First-principles data

Calculations on Pd3Tl2S2 (space group R-3m) with DFT (r2SCAN) yield a calculated band gap of 0.0 eV.

Calculations on Na4Hf3Se14 (space group C2/c) with hybrid DFT (HSE06) yield a calculated band gap of 2.2 eV.

Calculations on ZrGeTe4 (space group Cmc21) (start: r²SCAN) with GW (G0W0@r2SCAN) yield a calculated band gap of 0.8 eV. In the lab, it shows a band gap of 0.5 eV (photoresponse onset).

With hybrid DFT (HSE06), we obtain for Li6Zn2O5 (space group C2/m) a calculated band gap of 4.5 eV.

Calculations on monoclinic Pb₂Na₂O₃ (space group No. 15) with G0W0 with spin-orbit coupling yield a calculated band gap of 3.9 eV.

With DD-r2SCANH with spin-orbit coupling, we obtain for rhombohedral Cd₃(BO₃)₂ (cadmium orthoborate) (space group No. 167) a calculated band gap of 4.7 eV.

With vdW-DF3-opt2, we obtain for hexagonal AlTe (aluminum monotelluride) (space group No. 194) a calculated band gap of 0.8 eV.

Calculations on orthorhombic Bi₂CsClF₆ (space group No. 38) with hybrid DFT (HSE06) yield a calculated band gap of 5.9 eV.